* trigonal CSTa2 (#164): DFT (r2SCAN) volume 15 Å³/atom
* Th3CO4 (R-3m): r2SCAN, harmonic lowest optical phonon at Γ (negative if imaginary) by r2SCAN 78 cm⁻¹, highest phonon at Γ without the LO shift by r2SCAN 535 cm⁻¹, lowest phonon among the waves that double the cell (negative if imaginary) by r2SCAN 48 cm⁻¹, most imaginary phonon (negative, or 0 if there is none) by r2SCAN 0 cm⁻¹, top of the phonon spectrum by r2SCAN 582 cm⁻¹, mean phonon frequency by r2SCAN 278 cm⁻¹
* cubic AlCoMnTa (#216): DFT (r2SCAN) energy of formation -0.3 eV/atom
* tetragonal BiRu4Zr3 (#123), (1 1 3) facet: r2SCAN+rVV10 surface energy 1.9 J/m2
* hexagonal AlCs6Sb3 (#194): r2SCAN+rVV10 net moment 0.0 μB/atom
* triclinic O10SnTi4 (#2): r2SCANh computed least direct gap 3.20 eV, computed band gap with spin-orbit coupling 3.20 eV, density 4.88 g/cm³, energy above competing phases 31 meV/atom
* BaGa(BO3)F2 (P63/m): DFT (r2SCAN) volume 12 Å³/atom; vs experimental value: volume 12.54 Å³/atom (diffraction)
* tetragonal NSb3Th (#129): DFT (PBEsol) net moment 0.0 μB/atom
* orthorhombic Ba2Bi2O5 (#62): DFT (r2SCAN) density 6.62 g/cm³, energy above competing phases -24 meV/atom, cohesive energy 4.63 eV/atom
* Ba3AgIO7 (Cmcm), (021) surface: DFT (r2SCAN) surface energy 0.6 J/m2
* hexagonal Ge9La15O (#186): DFT (r2SCAN) density 6.27 g/cm³, energy above competing phases 33 meV/atom, cohesive energy 4.90 eV/atom, states at Fermi level 0.58 per eV per atom
* monoclinic Nb2Ni7 (#12): DFT (r2SCAN) computed band gap 0.0 eV
* triclinic MnN18Nb35 (#1), (1 0 -1) facet: DFT (r2SCAN) surface energy 2.5 J/m2
* tetragonal Li2MgSe4Si (#82): DFT (r2SCAN) density 3.34 g/cm³, energy above competing phases 1 meV/atom, cohesive energy 3.59 eV/atom
* tetragonal AlCsGePd2 (#139): r2SCAN+rVV10 net moment 0.0 μB/atom
* orthorhombic AlB8Li (#31), (1 2 0) facet: DFT (r2SCAN) work function 4.5 eV
* tetragonal Al2NTi6 (#139): DFT (r2SCAN) bulk modulus 144 GPa
* cubic GeO2PbSr6 (#225): DFT (r2SCAN) volume 27 Å³/atom
* Ti3C2N (P4/nmm): DFT (r2SCAN) density 5.07 g/cm³, energy above competing phases 23 meV/atom, cohesive energy 7.00 eV/atom, states at Fermi level 0.24 per eV per atom
* monoclinic C3La2N6 (#12): DFT (r2SCAN) volume 15 Å³/atom
* tetragonal As8Sc15 (#115): DFT (r2SCAN) volume 20 Å³/atom
* antifluorite lithium telluride: r2SCAN, over all directions mean electron mass 0.36 m_e
* monoclinic As2O9Zr2 (#12): DFT (r2SCAN) electronic permittivity by r2SCAN 3.52
* δ-aluminium oxyhydroxide (#31), (0 1 0) facet: DFT (r2SCAN) ionization energy 5.1 eV